Q: What does HLE17 give for a S dopant on an O site (site 7 of 9) in α-La₂W₂O₉ (site fraction 1/18)?
A: The calculated widest band gap in the vicinity of the Fermi level is 1.866 eV and the calculated ε(lowest unoccupied) − ε(highest occupied) is 1.866 eV.

Task: estimate the r2SCAN+rVV10 result for VNbO4 (C2/c).
Answer: calculated widest band gap in the vicinity of the Fermi level 1.707 eV and calculated ε(lowest unoccupied) − ε(highest occupied) 0.223 eV

Task: estimate the r2SCAN+rVV10 result for triclinic Ca₄Ni₄OF₂₃ (P1).
Answer: calculated widest band gap in the vicinity of the Fermi level 1.302 eV and calculated ε(lowest unoccupied) − ε(highest occupied) 1.302 eV

Q: What does evGW0@r2SCAN give for monoclinic MnBiSe₂I (C2/m) (remark: not the ground state)?
A: The calculated widest band gap in the vicinity of the Fermi level is 1.801 eV and the calculated ε(lowest unoccupied) − ε(highest occupied) is 1.801 eV.

Task: estimate the DD-PBE0 result for a Cu dopant on a Ti site in geikielite (magnesium metatitanate) (12.5% Cu substitution) (remark: doubtful: the run may have ended in a false, metastable or unconverged electronic or spin state).
Answer: calculated widest band gap in the vicinity of the Fermi level 2.472 eV, calculated ε(lowest unoccupied) − ε(highest occupied) 0.000 eV and highest spin moment of any atom 0.736 μB
In the lab, undoped MgTiO3 (geikielite, R-3) shows a band gap of 3.7 eV.

Task: estimate the DD-r2SCANH result for W substituting for Sb in Sb2Se2Te (R-3m) (1 in 14).
Answer: calculated widest band gap in the vicinity of the Fermi level 0.372 eV, calculated ε(lowest unoccupied) − ε(highest occupied) 0.372 eV, net magnetic moment of the simulation cell (spin only) 3 μB and highest spin moment of any atom 1.859 μB

Task: estimate the GW (G0W0@r2SCAN) result for a Na dopant on a Ca site in monoclinic Ca₄Bi₆O₁₃ (Pm) (site fraction 1/8).
Answer: calculated widest band gap in the vicinity of the Fermi level 1.577 eV and calculated ε(lowest unoccupied) − ε(highest occupied) 1.460 eV
In experiments on undoped Ca4Bi6O13 (Amm2), the band gap is 2.82 eV (powder, diffuse reflectance).

Task: estimate the PBEsol0 result for a Pb dopant on a Ga site in monoclinic Sr₂ScGaO₅ (Cm) (site fraction 1/4).
Answer: calculated widest band gap in the vicinity of the Fermi level 2.096 eV, calculated ε(lowest unoccupied) − ε(highest occupied) 1.980 eV, net magnetic moment of the simulation cell (spin only) 1 μB and highest spin moment of any atom 0.189 μB

Q: What does HSE06 give for a Li dopant on a Bi site (next to 6 Te) in sulphotsumoite (Bi₃Te₂S) (site fraction 1/18)?
A: The calculated widest band gap in the vicinity of the Fermi level is 0.316 eV and the calculated ε(lowest unoccupied) − ε(highest occupied) is 0.000 eV.

Task: estimate the HSE06 result for orthorhombic Sr₂OBr₂ (Ibam).
Answer: calculated widest band gap in the vicinity of the Fermi level 4.836 eV and calculated ε(lowest unoccupied) − ε(highest occupied) 4.836 eV

Task: estimate the r2SCAN result for trigonal CdZn₃S₃Se (P3m1).
Answer: calculated widest band gap in the vicinity of the Fermi level 1.883 eV and calculated ε(lowest unoccupied) − ε(highest occupied) 1.883 eV

Task: estimate the HSE06 result for Fe2Ge3 (P-4c2).
Answer: calculated widest band gap in the vicinity of the Fermi level 0.657 eV and calculated ε(lowest unoccupied) − ε(highest occupied) 0.657 eV

Task: estimate the HSE06 result for a Sn dopant on an As site in thortveitite-type dicalcium diarsenate (site fraction 1/6).
Answer: calculated widest band gap in the vicinity of the Fermi level 2.913 eV, calculated ε(lowest unoccupied) − ε(highest occupied) 2.234 eV, net magnetic moment of the simulation cell (spin only) 1 μB and highest spin moment of any atom 0.825 μB

Q: What does HSE06 give for a Cd dopant on a Ga site (site 3 of 6) in trigonal InGa₃N₄ (P3m1) (site fraction 1/18)?
A: The calculated widest band gap in the vicinity of the Fermi level is 1.741 eV and the calculated ε(lowest unoccupied) − ε(highest occupied) is 0.000 eV.
Measurements on In0.25Ga0.75N (alloy, wurtzite, P63mc) find a band gap of 2.71 eV (film, spectroscopic ellipsometry).

Task: estimate the GW (G0W0@r2SCAN) result for an As dopant on a Mo site in α-molybdic oxide (12.5% As substitution).
Answer: calculated widest band gap in the vicinity of the Fermi level 2.101 eV and calculated ε(lowest unoccupied) − ε(highest occupied) 2.101 eV
In experiments on undoped MoO3 (orthorhombic layer structure, Pbnm, Pnma), the band gap is 3.05 eV (298 K).

Q: What does HSE06 give for neutral N on the C site in triclinic MnC₂N₂S₂ (P1̄) (supercell of 28 atoms)?
A: The calculated widest band gap in the vicinity of the Fermi level is 2.110 eV, the calculated ε(lowest unoccupied) − ε(highest occupied) is 2.110 eV, the net magnetic moment of the simulation cell (spin only) is 1 μB and the highest spin moment of any atom is 3.985 μB.
When undoped MnC2N2S2 (C2/m) is measured, the band gap is 4.2 eV (powder, diffuse reflectance).

Task: estimate the r2SCAN result for a Cd dopant on an In site in tetragonal LiCuIn₂Se₄ (I4̄2m) (site fraction 1/8).
Answer: calculated widest band gap in the vicinity of the Fermi level 0.777 eV and calculated ε(lowest unoccupied) − ε(highest occupied) 0.000 eV
Measurements on undoped LiCuIn2Se4 (alloy, I-42d) find a band gap of 1.5 eV.

Task: estimate the DD-r2SCANH result for V substituting for Ni in BaNiO3 (P63mc) (1 in 6).
Answer: calculated widest band gap in the vicinity of the Fermi level 1.687 eV, calculated ε(lowest unoccupied) − ε(highest occupied) 0.000 eV, net magnetic moment of the simulation cell (spin only) 1 μB and highest spin moment of any atom 1.115 μB

Task: estimate the DD-r2SCANH result for NiCr2TiO6 (R3).
Answer: calculated widest band gap in the vicinity of the Fermi level 3.051 eV, calculated ε(lowest unoccupied) − ε(highest occupied) 3.051 eV and highest spin moment of any atom 2.908 μB

Q: What does r2SCANh give for a Cr dopant on a Mn site in pyrochlore Sc₂Mn₂O₇ (site fraction 1/8)?
A: The calculated widest band gap in the vicinity of the Fermi level is 1.825 eV, the calculated ε(lowest unoccupied) − ε(highest occupied) is 1.825 eV, the net magnetic moment of the simulation cell (spin only) is 23 μB and the highest spin moment of any atom is 2.735 μB.

Q: What does RS-DDH give for a C dopant on a Se site in β-gallium(II) selenide (P6₃/mmc) (site fraction 1/16)?
A: The calculated widest band gap in the vicinity of the Fermi level is 1.102 eV and the calculated ε(lowest unoccupied) − ε(highest occupied) is 0.879 eV.
In experiments on undoped GaSe (P63/mmc), the band gap is 2.0 eV.

Task: estimate the r2SCAN result for a N dopant on a S site (site 1 of 3) in monoclinic BaCaGeS₄ (P2₁/m) (site fraction 1/16) (remark: doubtful).
Answer: calculated widest band gap in the vicinity of the Fermi level 1.795 eV

Task: estimate the HSE06 result for monoclinic HgZn₃S₃Te (Cm).
Answer: calculated widest band gap in the vicinity of the Fermi level 0.905 eV and calculated ε(lowest unoccupied) − ε(highest occupied) 0.905 eV

Q: What does r2SCAN give for tetragonal SrAl₂Te₄ (P4/nbm)?
A: The calculated widest band gap in the vicinity of the Fermi level is 1.894 eV and the calculated ε(lowest unoccupied) − ε(highest occupied) is 1.894 eV.